- In (space group I4/mmm, no. 139), at a pressure of 2 GPa: PBE+D4 cell volume per atom 25 Å³ per atom [experiment: In (I4/mmm) at ambient pressure: volume 25.49 Å³/atom (diffraction)]
- In3GaNAs3 (space group Pmm2): r2SCAN meta-GGA cell volume per atom 23 Å³ per atom
- MgZn₂O₃ (space group Imm2, no. 44): HSE06@PBE calculated electronic band gap 3.1 eV [experiment: MgZn2O3 (alloy, P63mc): band gap 3.99 eV (film, optical transmission)]
- cubic LaH₂: DFT (PBE) (remark: without LO-TO splitting) highest optical phonon frequency at Γ 937 cm⁻¹